Calculated properties

trigonal Se (P3121), +3% uniaxial strain along [0001]; r²SCAN+D3(BJ); volume 27 Å3/atom; vs lab value: unstrained Se (P3121): volume 26.10 Å³/atom (diffraction)